Compound & Symmetry & System & lab value & Method & Volume [Å³/atom] \\
\hline
delafossite CuScO2 & #166 & - & volume = 12.75 Å³/atom (diffraction) & r2SCAN+U+rVV10 & 12.6 \\
GaTiN & #123 & - & - & r²SCAN & 13.4 \\
Ga4O5 & Pc & - & - & r²SCAN & 11.8 \\
NbCuSiSb & #63 & - & - & r2SCAN+rVV10 & 17.8 \\
Zn3Mn5O8 & P63mc & - & - & r2SCAN+U & 12.8 \\
RuPoBr6 & #8 & no spin & - & r2SCAN+rVV10 & 31.3 \\
BeAl2SiN4 & Pc & - & - & HSE06 & 9.3 \\
Na3Ni2O6 & #12 & - & - & r²SCAN & 10.1 \\